Calculated properties

crystal, space group, case, functional, remark, work function [eV], experiment
(110)-oriented AgCdSb surface, F4̄3m, film thickness 4.6 Å, DFT-PBEsol, -, 4.1, -
(0001)-oriented dhcp Pd surface, -, film thickness 11.3 Å, DFT-PBE, -, 5.2, Pd (Fm-3m): work function = 5.12 eV (given as minus the chemical potential of the bulk metal)
W2Mo5, C2/m, "(100) surface, 14.0 Å film", DFT-PBEsol, -, 4.2, -
Zr₄S₄Te₃Se, -, atomically thin sheet, DFT-PBE, doubtful, 4.8, -
FeNiB2, P21/m, "(010) surface, 4.5 Å film", DFT-PBEsol, doubtful, 5.3, -
K3PtO2, P42/mnm, "(100) surface, 12.5 Å film", rev-vdW-DF2, -, 2.9, -
(100)-oriented beta-Sn surface, -, film thickness 14.8 Å, DFT-PBE, -, 4.1, work function = 4.4 eV ((100) face)
(112̄0)-oriented BeTiB surface, P6̄m2, film thickness 6.6 Å, DFT-PBEsol, -, 4.2, -
TiSSe, P3m1, "atomically thin sheet, 2-layer", r²SCAN+D3(BJ), -, 5.5, -
(001)-oriented FeSi-type AlPt surface, -, film thickness 9.7 Å, revPBE, -, 4.3, -
Zr, -, "(111) film, about 10 Å thick, with Hf for the outermost Zr", DFT-PBEsol, -, 4.5, -
2H-TaS₂, P6₃/mmc, "atomically thin sheet, 2-layer", DFT (LDA), -, 6.2, TaS2 (P63/mmc): work function = 5.6 eV